Ru2GeSi (space group P4/mmm) was studied in PET-OMat-S (machine-learned potential), where its shear modulus (Hill average) equals 95.28 GPa, its Young's modulus (Hill average) equals 250.7 GPa, its elastic constant C11 equals 439.7 GPa, its elastic constant C12 equals 117.4 GPa, its elastic constant C13 equals 126.1 GPa and its elastic constant C33 equals 418.5 GPa.
rocksalt PbS(001) (14.8 Å thick film) was studied in TPSS, where its electron affinity equals 3.44 eV. As measured, PbS (Fm-3m) has an electron affinity of 4.6 eV (300 K).
CdHgTe2(11-20) (space group P3m1) (9.2 Å thick film) was studied in LAK, where its electron affinity equals 3.92 eV.
Sb2SeTe2 (space group Pm) was studied in MACE-MPA-0+D3(BJ) (machine-learned potential), where its volume equals 29.8 Å³/atom. In the lab, Sb2SeTe2 (R-3m) shows a volume of 30.32 Å³/atom (302 K, diffraction).
La4Mg3Zn (space group Im-3m) was studied in PW91, where its density of states within about 0.4 eV of the Fermi level equals 1.021 states/eV per atom.
A (110) slab of Cu (thickness of about 11 Å, with substitution of the outermost Cu by Sb) was studied in GGA-PBEsol, where its density of states within about 0.2 eV of the Fermi level equals 0.306 states/eV per atom.
A substitutional P dopant (PSe) in gray Se (1 out of 27) was studied in r2SCAN+D3(BJ), where its lattice constant a equals 4.279 Å, its lattice constant c equals 5.021 Å, its mean distance from the doped site to its 2 nearest neighbours equals 2.327 Å and its change in volume per atom equals -2.133 %.
Hf3TiTe8 (space group P2/m) was studied in r2SCAN+rVV10 (remark: doubtful: it includes the strain energy of another functional's geometry), where its energy of formation equals -0.91 eV/atom.
Within r²SCAN, ramsdellite MnO2(100) (13.6 Å thick film) (remark: not the ground state) is found to have a largest spin moment on one atom of 2.479 μB.
A N-for-O substitution (NO) (site 4 of 4) in RbKNb2O6 (space group Amm2) (x_N = 16.7%) was studied in GGA-PBEsol (remark: doubtful: the moment doesn't fit the electron count, so bands are partly filled on this k-mesh), where its net spin moment of the cell equals 0.750 μB and its largest spin moment on one atom equals 0.433 μB.
A neutral Ga vacancy (VGa) in 2H β-GaSe (Se-rich case, periodic cell with 32 atoms) was studied in PBEsol+D3(BJ) (remark: doubtful: it includes the strain energy of another functional's geometry), where its defect formation energy equals 1.55 eV.
NaAgCo2O4 (space group P-1) was studied in GGA-PBEsol (remark: doubtful: it relaxed to a cell whose proportions differ from the given one's by over 8%), where its mean electron mass equals 0.69 m_e.